| formula | space group | case | experiment | functional | remark | result |
|---|---|---|---|---|---|---|
| HfRu3C | Pm-3m | F substituting for C, 1 in 8 | - | PET-MAD-S 1.6 (machine-learned potential) | - | substitution energy 1.0 eV |
| Pd3Cu13 | Amm2 | neutral Cu-on-Pd antisite (next to 11 Cu and 1 Pd), 32-atom cell, Pd-rich | - | r2SCAN meta-GGA | - | formation energy E_f 0.5 eV |
| Sc4In2AlN7 | Imm2 | neutral missing nitrogen atom (site 2 of 7), 28-atom supercell, elemental reference states | - | GGA-PBEsol | - | formation energy E_f 3.0 eV |
| TiPt4S3Se7 | P3m1 | iodine substituting for sulfur (site 1 of 3), site fraction 1/9 | - | rVV10 | - | substitution energy 0.6 eV |
| La2AgCu3As4 | P-4m2 | neutral missing arsenic atom (site 3 of 3), 30-atom host supercell | - | GGA-PBEsol | - | density of states within about 0.4 eV of the Fermi energy 0.303 states/eV per atom |
| CuCo2As2O8 | P-1 | germanium substituting for arsenic, site fraction 1/8 | - | r2SCAN meta-GGA | - | total spin moment ms of the cell 29 Bohr magnetons; largest atomic spin magnetic moment 2.760 Bohr magnetons |
| (100) Ag2GeS2Te surface | Imm2 | 6.2 Å slab | - | SG4 | doubtful: it includes the strain energy of another functional's geometry | surface energy per unit area 0.3 J/m^2 |
| Ba2Ag4SbAs3 | P-4m2 | - | - | GGA-PBEsol | - | density of states within about 0.4 eV of the Fermi energy 0.300 states/eV per atom |
| Ni2In3 | P-3m1 | copper substituting for nickel, site fraction 1/12 | - | r2SCAN meta-GGA | - | lattice parameter along the a axis 4.383 angstrom; c lattice constant 5.318 angstrom; avg. dopant–NN distance (11 neighbors) 2.779 angstrom; lattice volume change on a per-atom basis 0.550 % |
| Pb2AlTaO6 | Fm-3m | neutral missing lead atom, 30-atom supercell, elemental reference states | - | HSE06 hybrid DFT | - | formation energy E_f 4.3 eV |
| (010) cadmium metastannate surface | P2_1/m | 9.8 Å slab | bulk CdSnO3 (Pnma): band gap 3.0 eV (powder) | HSE06 hybrid DFT | - | calculated Eg^dir 2.419 eV |
| (100) ScSeS surface | P-1 | 3.7 Å slab | - | HSE06 hybrid DFT | - | ionisation energy 5.7 eV |